| Formula | Space group | Case | Theory | Remark | Result | experimental value |
|---|---|---|---|---|---|---|
| Os2AlInO8 | P-1 | - | HSEsol | doubtful | calculated electronic band gap 0.79 eV | - |
| orthorhombic OsIr3 | No. 65 | - | r2SCAN+SOC | - | volume 14.2 Å³/atom | - |
| tetragonal GeS2 | No. 137 | [100]–[001] shear strain: +1.2% | HSE06+D3(BJ) | - | calculated minimum direct energy gap 2.550 eV | - |
| orthorhombic ordered VMo0.25W0.75 | No. 69 | - | HSE | - | near-Fermi-level density of states (DOS, window half-width ≈ 0.4 eV) 0.728 states/eV per atom; largest normal-mode wavenumber at the simulation cell's Brillouin-zone center 311.6 cm-1; formation energy referenced to the Cmmm phases of VMo and VW 0.708 meV/atom | - |
| Ir2RhZn | I-4m2 | - | GGA-PBEsol | - | volume 13.7 Å³/atom | - |
| trigonal Sn2GeSe3 | No. 156 | - | SOGGA11 | doubtful: differences from other cells or methods may come from unequal k-meshes, smearings or other settings | G_Hill 33.42 GPa; Hill-averaged Young's modulus 86.75 GPa; elastic modulus C11 114.6 GPa; elastic modulus C12 30.72 GPa; elastic modulus C13 64.92 GPa; elastic modulus C33 96.36 GPa | - |
| tetragonal TaGaAl2 | No. 139 | - | SCAN | - | ΔH_f -0.35 eV atom⁻¹ | - |
| Ta6WPt | I4/mmm | - | DFT-LDA | - | calculated electronic band gap 0.00 eV | - |
| tetragonal ordered Ta0.5Nb1.5Se | No. 99 | - | rVV10 | - | near-Fermi-level density of states (DOS, window half-width ≈ 0.4 eV) 0.624 states/eV per atom; largest normal-mode wavenumber at the simulation cell's Brillouin-zone center 241.3 cm-1; formation energy referenced to the P4/nmm phases of Ta2Se and Nb2Se -19.47 meV/atom | - |
| tetragonal HfTi2Ga | No. 123 | - | PET-MAD-S 1.6 (machine-learned potential) | - | lowest ω_opt(Γ) (< 0 if imaginary) 145.8 cm-1 | - |
| tetragonal Sr2Li2SSeF2 | No. 99 | - | r²SCAN | - | electron effective mass m* 0.52 m0 | - |
| KLi2Sb | R-3m | - | r²SCAN | - | volume 27.8 Å³/atom | - |
| monoclinic ordered Cs2Te0.5Se0.5S2 | No. 8 | - | PET-OMat-S (machine-learned potential) | - | volume 38.3 Å³/atom | - |
| CaThI4Br2 | C2 | - | rev-vdW-DF2 | doubtful: it includes the strain energy of another functional's geometry | formation energy referenced to the C2/m phases of CaThI6 and CaThBr6 8.463 meV/atom | - |
| trigonal K3Ta2NbO9 | No. 164 | - | DSH+SOC | - | calculated electronic band gap 4.10 eV | - |
| tetragonal Mo2RhNi | No. 123 | - | PET-OMat-S (machine-learned potential) | - | volume 14.0 Å³/atom | - |
| monoclinic AlGaTe3 | No. 11 | - | r2SCAN+D3(BJ) | doubtful | hole eff. mass (directional harmonic avg.) 0.455 m0 | - |
| trigonal Cd2Al2S2Se3 | No. 164 | - | HSE06+D3 | - | lowest ω_opt(Γ) (< 0 if imaginary) 34.46 cm-1 | - |
| HfRh2Co | P4/mmm | - | HSE | - | net magnetic moment μ 0.66 μ_B/atom | - |
| tetragonal SiBr4 | No. 121 | - | PBEsol+D3 | - | volume 30.1 Å³/atom | SiBr4 (P21/c): volume 33.91 Å³/atom (147 K, diffraction) |
| trigonal FrAu3S2 | No. 164 | - | GGA-PBEsol | - | elastic modulus C13 9.22 GPa; elastic modulus C33 10.74 GPa; elastic modulus C44 7.92 GPa; Poisson's ratio (Hill) 0.303; aggregate compressional wave velocity V_P 1.517 km/s; transverse sound velocity v_t of the polycrystalline aggregate 0.806 km/s | - |
| trigonal CoCuSn2 | No. 164 | - | r²SCAN | - | unit-cell parameter a 4.003 angstrom; c-axis lattice parameter 5.066 angstrom; mass per unit volume 8.502 g/cc; average nearest-neighbor distance ⟨d_NN⟩ 2.557 angstrom; average distance from Co to its 8 nearest neighbors 2.569 angstrom | - |
| zinc-blende GaSb | F-43m | - | sX-LDA | - | calculated minimum direct energy gap 0.411 eV | band gap 0.72 eV (sphalerite) |
| triclinic ordered Mg0.5Cd0.5SnPAs | No. 1 | [100] axis strained uniaxially by +3% | HSE | - | volume 26.8 Å³/atom | - |
| rhombohedral ordered Cd0.5Zn0.5S | No. 160 | [0001]–[11-20] shear strain: +1.5% | HISS | - | calculated minimum direct energy gap 2.914 eV; elastic strain energy 0.338 meV/atom; stress in shear 0.325 GPa | - |
| CaPtN | P42/mmc | +4.5% biaxial strain in the (110) plane, other dimensions held | HSE | without LO-TO splitting | maximum zone-center phonon frequency (no LO-TO splitting) 774 cm-1 | - |
| Zn5S4Te | R3m | - | Stillinger-Weber (force field) | - | lowest ω_opt(Γ) (< 0 if imaginary) 45.39 cm-1 | - |
| monoclinic K2SiF2Cl4 | No. 12 | - | r2SCAN+D3(BJ) | doubtful: it includes the strain energy of another functional's geometry | ΔH_f -2.33 eV atom⁻¹ | - |
| hexagonal RuCu3 | No. 187 | - | MACE-MPA-0 (machine-learned potential) | without LO-TO splitting | maximum zone-center phonon frequency (no LO-TO splitting) 224 cm-1 | - |
| tetragonal YCu4Zn2 | No. 139 | - | GGA-PBEsol | - | lowest ω_opt(Γ) (< 0 if imaginary) 102.0 cm-1; ab-plane electron-phonon resistivity at 300 K 14.14 uOhm cm; c-axis ρ_e-ph at 300 K 14.20 uOhm cm; EPC constant λ 0.388; electron MFP at 300 K 7.944 nm | - |
| beta-Sn | - | ε_biax = -1% in the (110) plane | HSE | - | volume 27.0 Å³/atom | unstrained Sn (I41/amd): volume 27.05 Å³/atom (diffraction) |
| hexagonal TaZrVN3 | No. 174 | - | r2SCAN+SOC | - | near-Fermi-level density of states (DOS, window half-width ≈ 0.2 eV) 0.355 states/eV per atom | - |